Calculated properties

| crystal | symmetry | system | functional | remark | result | experiment |
|---|---|---|---|---|---|---|
| Ca2CoCuN2 | Pmmm | Ni substituting for Co, 1 in 4 | DFT-HSE06 | - | calculated largest eigenvalue gap in the neighborhood of the Fermi level 0.403 eV; calculated gap between the highest occupied and lowest unoccupied levels 0.000 eV; M<sub>tot</sub> per cell 1 Bohr magnetons; maximum site-projected spin moment 1.730 Bohr magnetons | - |
| Hf2Se3Te | Cm | - | r²SCAN+D3(BJ) | - | calculated largest eigenvalue gap in the neighborhood of the Fermi level 0.215 eV; calculated gap between the highest occupied and lowest unoccupied levels 0.215 eV | - |
| Ba2SrTi3O9 | Cm | Y substituting for Ba, 1 in 4 | DFT-HSE06 | - | calculated largest eigenvalue gap in the neighborhood of the Fermi level 3.563 eV; calculated gap between the highest occupied and lowest unoccupied levels 0.000 eV | - |
| orthorhombic copper germanate | Pmma | - | r²SCAN0 | not the ground state | calculated largest eigenvalue gap in the neighborhood of the Fermi level 4.546 eV; calculated gap between the highest occupied and lowest unoccupied levels 4.546 eV; maximum site-projected spin moment 0.808 Bohr magnetons | optical gap = 3.5 eV (roughly, at an unstated temperature, from the absorption edge) |
| potassium silver antimonide K<sub>2</sub>AgSb | Cmcm | Se<sub>Sb</sub>, 12.5% Se | DFT-r2SCAN | - | calculated largest eigenvalue gap in the neighborhood of the Fermi level 1.304 eV; calculated gap between the highest occupied and lowest unoccupied levels 0.000 eV | - |
| Mg6Cd15SbTe20 | Cm | - | DFT-r2SCAN | doubtful: the moment doesn't fit the electron count, so bands are partly filled on this k-mesh | calculated largest eigenvalue gap in the neighborhood of the Fermi level 1.136 eV; calculated gap between the highest occupied and lowest unoccupied levels 0.000 eV | - |
| ScCuOS | R-3m | - | DFT-PBEsol | - | calculated largest eigenvalue gap in the neighborhood of the Fermi level 1.106 eV; calculated gap between the highest occupied and lowest unoccupied levels 1.106 eV | - |
| Ba2 La1 O6 Ru1 | R-3 | - | HSEsol | not the ground state; doubtful: a hybrid seldom loses a moment, so this one has probably kept a false state from its start | calculated largest eigenvalue gap in the neighborhood of the Fermi level 2.023 eV; calculated gap between the highest occupied and lowest unoccupied levels 2.023 eV; maximum site-projected spin moment 0.000 Bohr magnetons | Ba2 La1 O6 Ru1 (P-1): ordered moment = 1.96 μB (powder, for Ru, neutron diffraction) |
| TiSi<sub>3</sub>C<sub>4</sub> | Amm2 | V<sub>Si</sub><sup>0</sup> (site 1 of 2), 64-atom cell | DFT-HSE06 | doubtful | calculated largest eigenvalue gap in the neighborhood of the Fermi level 0.791 eV | - |
| TlHgAsS<sub>3</sub> | Cmce | - | DFT-r2SCAN | - | calculated largest eigenvalue gap in the neighborhood of the Fermi level 1.763 eV; calculated gap between the highest occupied and lowest unoccupied levels 1.763 eV | - |
| M-type lutetium tantalate | - | Sc<sub>Lu</sub>, 1 in 4 | DD-RSH-CAM | - | calculated largest eigenvalue gap in the neighborhood of the Fermi level 6.634 eV; calculated gap between the highest occupied and lowest unoccupied levels 6.634 eV | - |
| 3R-gallium selenide | - | - | DFT-HSE06 | - | calculated largest eigenvalue gap in the neighborhood of the Fermi level 1.847 eV; calculated gap between the highest occupied and lowest unoccupied levels 1.847 eV | band gap = 2.0 eV |
| LiCaUF8 | #82 | neutral V_F defect (3-fold site), supercell size: 33 atoms | DFT-PBEsol | - | calculated largest eigenvalue gap in the neighborhood of the Fermi level 3.424 eV; calculated gap between the highest occupied and lowest unoccupied levels 0.000 eV | - |
| CdI<sub>2</sub> (cadmium iodide) | - | Hg<sub>Cd</sub> in a sheet, 1 in 16 | HISS | - | calculated largest eigenvalue gap in the neighborhood of the Fermi level 3.210 eV; calculated gap between the highest occupied and lowest unoccupied levels 3.210 eV | - |
| KAlC<sub>2</sub>O<sub>6</sub> | R-3 | O<sub>i</sub><sup>0</sup>, 40-atom cell | DFT-PBEsol | - | calculated largest eigenvalue gap in the neighborhood of the Fermi level 4.370 eV; calculated gap between the highest occupied and lowest unoccupied levels 4.370 eV | - |
| Pb<sub>5</sub>CdSe<sub>3</sub>Te<sub>3</sub> | P1 | - | DFT-HSE06 | - | calculated largest eigenvalue gap in the neighborhood of the Fermi level 1.044 eV; calculated gap between the highest occupied and lowest unoccupied levels 1.044 eV | - |
| cadmium zinc oxide CdZn<sub>5</sub>O<sub>6</sub> | Cm | - | DFT-HSE06 | - | calculated largest eigenvalue gap in the neighborhood of the Fermi level 1.978 eV; calculated gap between the highest occupied and lowest unoccupied levels 1.978 eV | - |
| chalcopyrite magnesium silicon phosphide | I-42d | Ru<sub>Mg</sub>, 1 in 10 | DFT-HSE06 | - | calculated largest eigenvalue gap in the neighborhood of the Fermi level 1.337 eV; calculated gap between the highest occupied and lowest unoccupied levels 1.337 eV; M<sub>tot</sub> per cell 2 Bohr magnetons; maximum site-projected spin moment 1.196 Bohr magnetons | undoped MgSiP2 (chalcopyrite, I-42d): band gap = 2.03 eV (298 K, pseudodirect, E perpendicular to c, photoconductivity) |
| rubidium sodium tantalum selenide RbNa<sub>2</sub>TaSe<sub>4</sub> | I-42m | - | HISS | - | calculated largest eigenvalue gap in the neighborhood of the Fermi level 3.295 eV; calculated gap between the highest occupied and lowest unoccupied levels 3.295 eV | - |
| Zn<sub>7</sub>S<sub>4</sub>Te<sub>3</sub> | R3m | V<sub>Zn</sub><sup>0</sup> (site 3 of 7), 42-atom cell | DFT (LDA) | - | calculated largest eigenvalue gap in the neighborhood of the Fermi level 0.755 eV; calculated gap between the highest occupied and lowest unoccupied levels 0.000 eV | - |
| 4H-tin disulfide | - | - | HSE06+D3(BJ) | - | calculated largest eigenvalue gap in the neighborhood of the Fermi level 2.017 eV; calculated gap between the highest occupied and lowest unoccupied levels 2.017 eV | band gap = 2.22 eV (4-layer polytype, optical absorption) |
| MgO<sub>2</sub> (magnesium peroxide) | Pa-3 | B<sub>O</sub>, 3.12% B | DFT-HSE06 | - | calculated largest eigenvalue gap in the neighborhood of the Fermi level 3.384 eV; calculated gap between the highest occupied and lowest unoccupied levels 0.000 eV; M<sub>tot</sub> per cell 1 Bohr magnetons; maximum site-projected spin moment 0.132 Bohr magnetons | MgO2 (Pa-3): optical gap = 4.41 eV (nanostructure, UV-Vis absorption) |
| CaLaAsSe | R3m | - | DSH | - | calculated largest eigenvalue gap in the neighborhood of the Fermi level 1.518 eV; calculated gap between the highest occupied and lowest unoccupied levels 1.518 eV | - |
| Cu2HgSnSSe3 | Cm | - | DFT-HSE06 | - | calculated largest eigenvalue gap in the neighborhood of the Fermi level 0.491 eV; calculated gap between the highest occupied and lowest unoccupied levels 0.491 eV | - |